Calculated properties

| compound | space group | theory | calculated band gap E_g [eV] | lab value |
|---|---|---|---|---|
| Be2Ge2AsP3 | C2, No. 5 | HSE | 1.47 | - |
| MnSc7V8O32 | P1, No. 1 | r²SCANh | 2.22 | - |
| La7Ag8ScO16 | R-3m, No. 166 | B3LYP | 4.35 | - |
| Bi4Te3Se3 | R3m, No. 160 | HSE | 0.48 | - |
| Cs2NiO2 | I4/mmm, No. 139 | HSE | 4.21 | - |
| Al2MoO6 | P4_2/mnm, No. 136 | HSE | 2.21 | - |
| In2GeTe | I-42d | HSE | 0.41 | - |
| Mg4Te3Se | Pmm2, No. 25 | evGW0 | 3.93 | - |
| Cd15AuO8Te8 | P1, No. 1 | HSE | 0.57 | - |
| Li2HfTeO6 | R3, No. 146 | HSE | 5.11 | band gap = 3.98 eV (powder) |
| Zr3Si2 | P4/mbm, No. 127 | r²SCAN+rVV10 | 0.00 | - |
| Ba3Sc2F12 | P4/mbm | r²SCAN+rVV10 | 6.84 | - |
| zinc gallium sulfide | P-42m, No. 111 | DD-RSH-CAM with spin-orbit coupling | 3.77 | - |
| GaS2 | P-1 | HSE | 2.17 | - |
| Rb2Cu2ZrS4 | P4_2/mcm, No. 132 | DD-r²SCANH with spin-orbit coupling | 3.75 | - |
| Mg2ZnSe2S | P2_1, No. 4 | r²SCANh | 3.71 | - |